When Pb2TeBr2 in P-3m1 is calculated with r2SCAN+rVV10, the mean atomic volume is 34.8 Å³ per atom.

We ran r2SCAN+U on Rb7V2Cl4F7 in I4/mmm and found that its mean atomic volume is 23.4 Å³ per atom.

We ran r2SCAN+U on CoNbO4 in I41md and found that its mean atomic volume is 10.3 Å³ per atom. When CoNbO4 (C2/m) is measured, the volume is 11.76 Å³/atom (diffraction).

We ran PBE on L12 Pt3Er and found that its mean atomic volume is 17.2 Å³ per atom. In the lab, it shows a volume of 16.63 Å³/atom (diffraction).

When ScIBr in I4/m is calculated with r2SCAN+rVV10, the mean atomic volume is 30.6 Å³ per atom.

We ran r2SCAN on the iron scandium oxide Fe3ScO6 in Pna2_1 and found that its mean atomic volume is 11.1 Å³ per atom.

We ran r2SCAN on ScVB4 in Cmmm and found that its mean atomic volume is 9.2 Å³ per atom.

When the cobalt nickel silicide Co3Ni7Si2 in P-3m1 is calculated with r2SCAN, the mean atomic volume is 10.5 Å³ per atom.

We ran r2SCAN on Cs2Pt intermetallic in Pnma and found that its mean atomic volume is 39.9 Å³ per atom.

We ran r2SCAN+rVV10 on the rubidium iridium chloride Rb2IrCl6 in Fm-3m and found that its mean atomic volume is 25.9 Å³ per atom.

We ran r2SCAN on MgLi2GeO4 in Imma and found that its mean atomic volume is 8.7 Å³ per atom.

We ran r2SCAN on CsICl2 in R-3m and found that its mean atomic volume is 36.3 Å³ per atom. When it is measured, the volume is 35.27 Å³/atom (diffraction).

We ran r2SCAN+U+rVV10 on the ruthenium vanadium chloride RuVCl6 in C2 and found that its mean atomic volume is 22.4 Å³ per atom.

When YFe6Co7 intermetallic in R-3c is calculated with r2SCAN, the mean atomic volume is 12.9 Å³ per atom.

When vacancy-ordered double perovskite TiK2Cl6 is calculated with r2SCAN, the mean atomic volume is 26.3 Å³ per atom. As measured, it has a volume of 26.08 Å³/atom (diffraction).

We ran r2SCAN+rVV10 on the rubidium bismuth bromide Rb3Bi2Br9 in R3 and found that its mean atomic volume is 39.2 Å³ per atom.